First-principles data

formula & symmetry & case & theory & remark & result & expt. \\
\hline
monoclinic AlGa$_3$N$_2$P$_2$ & Cm, monoclinic & uniaxial [010] strain of +1.5% & DFT-r2SCAN & - & wavenumber of the lowest-lying optical phonon at the Brillouin zone centre (negative if imaginary) 89.05 1/cm & - \\
monoclinic Au$_2$Rb$_2$Cs$_2$AsP & Pm, monoclinic & - & DFT (LDA) & - & formation energy per atom -0.5 eV/atom & - \\
tetragonal PdPt$_2$Ir & P4/mmm, tetragonal & - & DFT-HSE06 & - & cell volume per atom 15 Å³/atom & - \\
orthorhombic AlIn$_3$P$_4$ & Pmm2, orthorhombic & - & GW (G₀W₀@HSE06) & - & calculated minimum direct band gap 1.998 eV & AlIn3P4 (alloy, P63mc): band gap 2.05 eV (nanostructure, 300 K, cathodoluminescence) \\
cubic CuPdScMg & F-43m, cubic & - & DFT-HSE06 & - & cell volume per atom 17 Å³/atom & - \\
tetragonal AlB$_4$N$_5$ & I-4, tetragonal & - & GFN1-xTB (tight binding) & without LO-TO splitting & maximum zone-center phonon frequency (no LO-TO splitting) 936 1/cm & - \\
orthorhombic AuCu$_2$Ir$_6$Ta$_3$ & Immm, orthorhombic & - & optB88-vdW & doubtful: it includes the strain energy of another functional's geometry & formation energy per atom -0.4 eV/atom & - \\
Ga5P4As & Imm2 & - & GFN1-xTB (tight binding) & - & incompressibility 67 GPa & - \\